Simulation summary

HSE06@PBE predicts that Hf5SiN8 [R-3m] (at 15 GPa) has a theoretical E_gap of 2.11 eV.

GGA-PBE gives orthorhombic Co₂VTi [Pmm2] a volume per atom of 12.4 A^3/atom.

DFT-LDA predicts that hcp Cu [P63/mmc] has a volume per atom of 11.0 A^3/atom. When Cu (Fm-3m) is measured, the volume is 11.81 Å³/atom (diffraction).

GGA-PBE gives a freestanding sheet of MoSSe (uniaxially strained by +3.6% along a shortest lattice vector) (remark: without LO-TO splitting) an ω_max(Γ) of 423 cm^-1.

GGA-PBEsol gives orthorhombic Pb₄Au [Ccce] (relaxed from Ccce) a volume per atom of 28.2 A^3/atom.

rev-vdW-DF2 predicts that gallium antimonide has a volume per atom of 30.1 A^3/atom.

PET-OMat-S (machine-learned potential) gives a sheet of TiTe2 a lowest optical-branch frequency at the BZ center (negative for an imaginary mode) of 93.69 cm^-1.

Stillinger-Weber (force field) predicts that rhombohedral ordered HgSe₀.₅Te₀.₅ [R3m] has a lowest optical-branch frequency at the BZ center (negative for an imaginary mode) of 41.23 cm^-1.

GGA-PBE gives trigonal potassium hexafluoroplatinate(IV) [P3̄m1] an enthalpy of formation of -2.16 eV/atom. Measurements on K2PtF6 (P-3m1) find a formation enthalpy of -2055 kJ/mol (at 298 K, by solution calorimetry).

GGA-PBEsol predicts that monoclinic Al₆WZr [C2/m] ((001) plane strained biaxially by +1%) has a DOS near EF (about ±0.2 eV) of 0.332 states/eV per atom, a strain energy of 2.523 meV per atom and a half-trace of the in-plane stress tensor (compression negative) of 2.394 GPa.

GGA-PBE predicts that antiperovskite ZnCNi₃ has a D_calc of 7.844 g/cm^3, a mean nearest-neighbour distance of 2.042 Å, a unit-cell parameter a of 3.772 Å and a mean bond length between the Zn site and its 12 nearest neighbours of 2.667 Å.

SevenNet-l3i5 (machine-learned potential) predicts that Mg3In2O5F2 [I4/mmm] has a C44 of 9.41 GPa and a polycrystalline Poisson's ratio ν (Hill average) of 0.407.